First-principles data

When hexagonal Al3LuC3 (P6_3/mmc, No. 194) is calculated with MS2 (remark: doubtful: the gap is so narrow that the bands may be crossed or inverted), the calculated smallest direct gap is 1.372 eV. When monoclinic SnSi2 (C2/m, No. 12) is calculated with PBEsol, the density of states within about 0.4 eV of the Fermi level is 0.152 states/eV per atom. We ran PBEsol on tetragonal AlCoRuNb (P4mm, No. 99) (-1.6% equibiaxial strain in (001)) and found that its volume is 13 Å³/atom. We ran r2SCAN on hexagonal ScInZn4O7 (P6_3/mmc, No. 194) (+2% equibiaxial strain in (0001)) and found that its electron effective mass is 0.24 m_e. When orthorhombic PbSe (Cmcm, No. 63) is calculated with rev-vdW-DF2, the volume is 29 Å³/atom. Experiment gives PbSe (Fm-3m) a volume of 28.71 Å³/atom (diffraction). We ran rSCAN on high quartz (SiO2) (at 4 GPa) and found that its volume is 13 Å³/atom. In experiments on SiO2 (P6222) at ambient pressure, the volume is 13.23 Å³/atom (diffraction). When Heusler MnPd2Al (Fm-3m) is calculated with PBEsol, the lowest optical phonon at the zone centre (negative if imaginary) is 129.0 cm⁻¹. When tetragonal Ti3SrBa2O9 (P4mm, No. 99) (+1.5% equibiaxial strain in (100)) is calculated with AM05, the calculated smallest direct gap is 2.375 eV. When cubic Ru (Fm-3m, No. 225) is calculated with optB88-vdW, the density of states within about 0.2 eV of the Fermi level is 1.140 states/eV per atom, the mean Fermi velocity is 6.640 10⁵ m/s, the shear modulus (Hill average) is 181.5 GPa, the Young's modulus (Hill average) is 454.1 GPa, the elastic constant C11 is 462.4 GPa and the elastic constant C12 is 225.3 GPa. Experimentally, Ru (hcp, P63/mmc) has a shear modulus of 173 GPa (298 K, annealed) and a Young's modulus of 422 GPa. When monoclinic BaPO3 (P2_1/c, No. 14) (uniaxial strain ∥ [100]: +3%) is calculated with AM05, the calculated smallest direct gap is 5.286 eV. When hcp Fe (uniaxial strain ∥ [11-20]: -3%) is calculated with EAM (force field), the volume is 12 Å³/atom. In experiments on unstrained Fe (Im-3m), the volume is 11.84 Å³/atom (diffraction). We ran r2SCAN on monoclinic VTa4CN4 (Cm, No. 8) (uniaxial strain ∥ [001]: +3%) and found that its density of states within about 0.2 eV of the Fermi level is 0.375 states/eV per atom, its energy relative to the unstrained cell is 13.74 meV/atom and its uniaxial stress, positive in tension is 13.81 GPa. When SiGe (I-4m2) (+2% uniaxial strain along [110]) is calculated with MACE-MPA-0 (machine-learned potential), the energy relative to the unstrained cell is 2.310 meV/atom and the uniaxial stress, positive in tension is 1.732 GPa. When HfZrNbSe6 (P3m1) is calculated with LDA, the density of states within about 0.2 eV of the Fermi level is 0.359 states/eV per atom. When orthorhombic NiPtCoAl (Pmmm, No. 47) (uniaxial strain ∥ [001]: -2%) is calculated with PET-OMat-S (machine-learned potential), the energy relative to the unstrained cell is 2.013 meV/atom and the uniaxial stress, positive in tension is -2.519 GPa. We ran PBE on Pt2Pd4GeSi2 (Amm2) (+0.8% uniaxial strain along [001]) and found that its lattice constant a is 3.616 Å, its lattice constant b is 10.98 Å, its lattice constant c is 6.825 Å, its density is 11.57 g/cm³, its mean distance to the nearest neighbour is 2.467 Å and its shortest distance from Pt to its first shell of neighbours is 2.381 Å.